DFT results

Formula & Symmetry & Case & measured & Method & Remark & Result \\
\hline
FeSi-type PdAl & - & germanium replacing palladium, 1 out of 16 & - & DFT-HSE06 & - & density of states within about 0.4 eV of the Fermi level 0.174 states/eV per atom \\
monoclinic Bi$_{4}$Sb$_{2}$Se$_{4}$Te$_{5}$ & Cm & 2D sheet, 2 ML & - & HSEsol & doubtful & electron affinity 4.64 eV \\
monoclinic Sc$_{2}$Pt$_{2}$Ga$_{3}$Al & Cm & (010) facet, 10.5 Å thick film & - & DFT-HSE06 & - & density of states within about 0.2 eV of the Fermi level 0.349 states/eV per atom \\
orthorhombic PtNi$_{2}$ & Cmcm & - & - & optB88-vdW & - & net magnetic moment 0.57 μB/atom \\
rhombohedral Li$_{5}$HF$_{4}$ & R$\bar{3}$m & neutral lithium vacancy (site 2 of 3), 40-atom simulation cell & - & DD-r²SCANH & - & calculated widest gap near the Fermi level 5.916 eV; calculated gap between filled and empty levels 0.000 eV; net spin moment of the cell 1 μB; largest spin moment on one atom 0.158 μB \\
monoclinic K$_{2}$PtTe$_{2}$ & C2/m & neutral platinum vacancy, 35-site supercell, all Δμ = 0 relative to the elemental phases & - & DFT-HSE06 & doubtful: it includes the strain energy of another functional's geometry & formation energy 2.78 eV \\
orthorhombic CaAs$_{2}$ & Pnma & (001) facet, 15.5 Å thick film & - & HISS & - & work function 3.46 eV \\
Lu2Cu2Co2As3P & C2 & - & - & DFT-r2SCAN & - & density 9.244 g/cm³; mean distance to the nearest neighbour 2.415 Å; lattice constant a 5.514 Å; lattice constant b 9.955 Å; lattice constant c 5.567 Å; β of the conventional cell 90.46 ° \\
monoclinic PtAgO$_{2}$ & P2/m & cadmium replacing silver (site 2 of 2), 1 out of 6 & - & DFT-HSE06 & - & calculated widest gap near the Fermi level 1.412 eV; calculated gap between filled and empty levels 0.000 eV \\
tetragonal TaGeSb & P4/nmm & - & - & HISS+SOC & - & density of states within about 0.2 eV of the Fermi level 0.217 states/eV per atom \\
tetragonal Mn$_{2}$AlSi & I4/mmm & - & - & AM05 & - & net magnetic moment 1.05 μB/atom \\
FePd3Au & C2/c & (001) surface, 6.7 Å film & - & DFT-HSE06 & - & calculated band gap 0.00 eV \\
orthorhombic VSnS$_{4}$ & Imma & (110) facet, 9.8 Å thick film & - & HSEsol & doubtful & spin polarisation near the Fermi level 5.08 % \\
orthorhombic BaSrAl$_{4}$S$_{8}$ & C222 & - & - & DFT-r2SCAN & - & density 2.828 g/cm³; mean distance to the nearest neighbour 2.384 Å; lattice constant a 5.923 Å; lattice constant b 10.77 Å; lattice constant c 10.85 Å; mean distance from Ba to its 8 nearest neighbours 3.268 Å \\
monoclinic W$_{3}$Mo$_{2}$S$_{10}$ & Cm & - & - & DFT (LDA) & doubtful: it includes the strain energy of another functional's geometry & formation energy -1.14 eV/atom \\
hexagonal Nb$_{3}$Se$_{4}$ & P6$_{3}$/m & - & a = 10.012, c = 3.471 Å (Nb3Te4 type) & DFT-r2SCAN & - & lattice constant a 10.13 Å; lattice constant c 3.473 Å \\
cubic PdNi$_{4}$S$_{8}$ & F$\bar{4}$3m & - & - & PET-OMat-S (machine-learned potential) & - & volume 17.0 Å³/atom \\
monoclinic TiSn$_{3}$S$_{4}$Te$_{4}$ & Cm & neutral sulfur antisite on the tin site (next to 3 S and 3 Te), 24-site supercell, all Δμ = 0 relative to the elemental phases & - & DFT-r2SCAN & doubtful: the cell, or its vacuum, may be too small for this result & formation energy 1.41 eV \\
orthorhombic Rb$_{2}$MgClBr$_{3}$ & Immm & (100) facet, 10.0 Å thick film & - & DFT-r2SCAN & - & calculated band gap 4.27 eV \\
monoclinic CuMnSeTe & Cm & neutral manganese antisite on the copper site, 32-atom simulation cell & - & PBEsol+DMFT & - & largest lasting moment of a d shell in the paramagnet 4.239 μB; largest instantaneous moment of a d shell 4.306 μB \\
triclinic Sr$_{5}$RhAg$_{2}$ & P$\bar{1}$ & ruthenium replacing rhodium, 1 out of 4 & - & HSEsol & - & density of states within about 0.4 eV of the Fermi level 0.516 states/eV per atom \\
Rb2PtTe2 & C2/m & Bi substituting for Pt, 1 in 7 & - & optB88-vdW & - & net spin moment of the cell 0.979 μB; largest spin moment on one atom 0.364 μB \\
orthorhombic BiInSe$_{3}$ & Pnma & (100) facet, 9.8 Å thick film & - & DFT-PBEsol & - & surface energy 0.32 J/m2 \\
tetragonal MnPt$_{5}$As & P4/mmm & - & saturation moment per atom = 0.5059 μB (tetragonal MgPt5As-type, powder, 1.8 K, field-dependent magnetisation) & DFT (LDA) & - & net magnetic moment 0.63 μB/atom \\
tetragonal Mg$_{6}$AgAl & I4/mmm & (100) facet, 11.2 Å thick film & - & DFT-HSE06 & doubtful: it includes the strain energy of another functional's geometry & surface energy 0.78 J/m2 \\
monoclinic ZrSn$_{3}$Te$_{7}$S & Pm & - & - & rev-vdW-DF2 & - & density of states within about 0.4 eV of the Fermi level 0.575 states/eV per atom \\
orthorhombic Cd$_{2}$HgS$_{2}$Se & Imm2 & - & - & r²SCAN+D3(BJ) & - & formation energy -0.62 eV/atom \\
Ga2SiS & I-42d & (110) surface, 7.8 Å film & - & MACE-MPA-0 (machine-learned potential) & - & surface energy 0.57 J/m2 \\
trigonal InAlNSb & P3m1 & (11$\bar{2}$0) facet, 7.8 Å thick film & - & DFT-HSE06 & - & calculated band gap 0.44 eV \\
monoclinic AuAg$_{6}$In$_{2}$ & C2/m & neutral silver antisite on the indium site, 36-atom simulation cell & - & DFT-HSE06 & - & density of states within about 0.4 eV of the Fermi level 0.246 states/eV per atom \\
NiAuSn2 & Pmmn & - & - & SevenNet-l3i5 (machine-learned potential) & - & volume 20.7 Å³/atom \\
triclinic ZrTiSi$_{4}$ & P$\bar{1}$ & (010) facet, 5.0 Å thick film & - & WC & - & work function 4.00 eV \\